Calculated properties

| Formula | Space group | Theory | Result | measured |
|---|---|---|---|---|
| Cs2CaHgSb2 | Ibam | r2SCAN+rVV10 | mean Bader effective charge QB of Cs 0.69 e; mean Bader effective charge QB of Ca 1.36 e; mean Bader effective charge QB of Hg -0.19 e; mean Bader effective charge QB of Sb -1.27 e | - |
| EuGa₂As₂O₇ | R32 | HSE06 | calculated band gap Eg 2.7 eV | - |
| Ca4Ni2RhC5 | C2/m | r2SCAN | ε1 at 633 nm 6.4; absorptive part ε2 of the complex permittivity for 633 nm light 12 | - |
| KFeBr₃ | Pnma | r2SCAN+U+rVV10 | ⟨V_Bader⟩(K) 20.7 Å3; ⟨V_Bader⟩(Fe) 12.2 Å3; ⟨V_Bader⟩(Br) 34.4 Å3 | - |
| MnAu₅Zn₄ | P4/mmm | r2SCAN | wavelength at the reflectance minimum 460 nm; reflectivity at the dip 60 % | - |
| Ni₃Ga₂Al | P4/mmm | r2SCAN | ⟨V_Bader⟩(Ni) 13.9 Å3; ⟨V_Bader⟩(Ga) 11.9 Å3; ⟨V_Bader⟩(Al) 5.8 Å3 | - |
| FeSnIrO₆ | P3̄1c | HSE06 | highest Fe on-site moment magnitude within atom-centered spheres 4.10 μ_B; highest Ir on-site moment magnitude within atom-centered spheres 0.85 μ_B | - |
| Na₃SiO₃(OH)·H₂O | P2₁/c | r2SCAN | V/N 10 Å^3/atom | volume = 10.53 Å³/atom (diffraction) |